Measurements on Ba6Al4(B6O13)(B6O14)(BO3)2 (P-1) find a volume of 12.44 Å³/atom (290 K, diffraction). Ba6Al4(B6O13)(B6O14)(BO3)2 in P-1 was studied in DFT (r2SCAN), where its volume equals 12.6 Å³ per atom.
Measurements on Cd12Ge17B8O58 (P-4) find a volume of 11.02 Å³/atom (293 K, diffraction). Cd12Ge17B8O58 in P-4 was studied in DFT (r2SCAN), where its volume equals 11.1 Å³ per atom.
As measured, Ni2VGa (Fm-3m) has a volume of 12.23 Å³/atom (diffraction). Ni2VGa in Fm-3m was studied in HSEsol, where its volume equals 11.6 Å³ per atom.
Experiment gives PdS (P42/m) a volume of 17.08 Å³/atom (diffraction). tetragonal palladium(II) sulfide was studied in SCAN, where its volume equals 17.2 Å³ per atom.
Within DFT (PBEsol), CsInCl3 (cesium indium chloride) in I4/m is found to have a volume of 31.1 Å³ per atom.
As measured, In2O3 (Ia-3) has a volume of 12.94 Å³/atom (diffraction). bixbyite indium sesquioxide in Ia-3 was studied in DFT (PBE), where its volume equals 13.6 Å³ per atom.
Within HSEsol, CeNiC2 (cerium nickel carbide) in Amm2 is found to have a volume of 13.1 Å³ per atom.
Measurements on TmPO4 (I41/amd) find a volume of 11.62 Å³/atom (diffraction). xenotime thulium orthophosphate was studied in PBE0, where its volume equals 11.5 Å³ per atom.
As measured, Ba2V2Te2O11 (P21/m) has a volume of 16.18 Å³/atom (293 K, diffraction). Within hybrid DFT (HSE06), Ba2V2Te2O11 in P2_1/m is found to have a volume of 16.6 Å³ per atom.
Experiment gives CsGeB3O7 (Pna21) a volume of 13.69 Å³/atom (293 K, diffraction). Within SCAN, CsGeB3O7 in Pna2_1 is found to have a volume of 13.7 Å³ per atom.
intermetallic Sc2Al in P6_3/mmc was studied in hybrid DFT (HSE06), where its volume equals 21.3 Å³ per atom.
Measurements on VAu2 (Cmcm) find a volume of 15.93 Å³/atom (diffraction). Within r2SCAN0, VAu2 in Cmcm is found to have a volume of 17.1 Å³ per atom.
As measured, USi2 (I41/amd) has a volume of 18.14 Å³/atom (diffraction). Within MS2, α-uranium disilicide is found to have a volume of 17.1 Å³ per atom.
When LiMgPO4 (Pnma) is measured, the volume is 10.05 Å³/atom (diffraction). olivine lithium magnesium phosphate was studied in r2SCAN+rVV10, where its volume equals 9.8 Å³ per atom.
Measurements on HgIn2Te4 (I-4) find a volume of 33.81 Å³/atom (diffraction). Within DFT (r2SCAN), defect chalcopyrite HgIn2Te4 in I-4 is found to have a volume of 36.2 Å³ per atom.
Experiment gives V5Ge3 (P63/mcm) a volume of 14.23 Å³/atom (diffraction). V5Ge3 in I4/mcm was studied in BLYP, where its volume equals 14.5 Å³ per atom.
In experiments on SbAs (R-3m), the volume is 25.35 Å³/atom (diffraction). antimony arsenide (SbAs) in R3m was studied in r2SCAN0, where its volume equals 26.8 Å³ per atom.
cubic Laves phase LuAl2 in Fd-3m was studied in r2SCAN+D4, where its volume equals 18.9 Å³ per atom.
As measured, HfSi (Pnma) has a volume of 16.97 Å³/atom (diffraction). FeB-type HfSi in Pnma was studied in MACE-MPA-0 (a learned potential that was trained on PBE), at its own relaxed structure and not DFT's, where its volume equals 17.0 Å³ per atom.
Measurements on BaTiSi3O9 (P-6c2) find a volume of 13.31 Å³/atom (diffraction). Within RPBE, benitoite (BaTiSi3O9) is found to have a volume of 14.2 Å³ per atom.
strontium hexaboride (SrB6) in Pm-3m was studied in PBE+D3, where its volume equals 10.3 Å³ per atom.
In experiments on FeSb2O4 (P42/mbc), the volume is 15.60 Å³/atom (diffraction). schafarzikite (FeSb2O4) was studied in r2SCAN+rVV10, where its volume equals 15.4 Å³ per atom.
In experiments on CsBiGeS4 (P21/c), the volume is 28.72 Å³/atom (153 K, diffraction). Within r2SCANh, CsBiGeS4 in P2_1/c is found to have a volume of 29.8 Å³ per atom.
As measured, CsH2PO4 (P21/m) has a volume of 14.67 Å³/atom (diffraction). CsH2PO4 in P21/m was studied in SCAN, where its volume equals 14.3 Å³ per atom.
As measured, SeCl4 (C2/c) has a volume of 27.18 Å³/atom (diffraction). selenium tetrachloride (SeCl4) in C2/c was studied in revPBE (remark: it relaxed far from the starting structure), where its volume equals 50.6 Å³ per atom.
Experimentally, OsO2 (P42/mnm) has a volume of 10.75 Å³/atom (diffraction). Within r2SCAN+D4, osmium dioxide (OsO2) in P4_2/mnm is found to have a volume of 10.6 Å³ per atom.
When Ba3Ta2Se9 (P21/c) is measured, the volume is 28.37 Å³/atom (273 K, diffraction). Ba3Ta2Se9 (barium tantalum selenide) in P2_1/c was studied in r2SCAN+D4, where its volume equals 28.8 Å³ per atom.
In experiments on InP (F-43m), the volume is 25.41 Å³/atom (diffraction). zinc blende indium(III) phosphide in F-43m was studied in r2SCAN+D4, where its volume equals 25.5 Å³ per atom.
When Ba3Bi2TeO9 (P-3c1) is measured, the volume is 16.41 Å³/atom (diffraction). Within RPBE, Ba3Bi2TeO9 in P-3c1 is found to have a volume of 17.6 Å³ per atom.
Experiment gives Fe2GeO4 (Fd-3m) a volume of 10.63 Å³/atom (diffraction). iron orthogermanate (Fe2GeO4) in Fd-3m was studied in HSEsol, where its volume equals 10.4 Å³ per atom.
As measured, Ba2GdNbO6 (I4/m) has a volume of 15.33 Å³/atom (diffraction). Within DFT (PBEsol), double perovskite barium gadolinium niobate in I4/m is found to have a volume of 15.0 Å³ per atom.
intermetallic YAu2 in I4/mmm was studied in vdW-DF2, where its volume equals 23.5 Å³ per atom.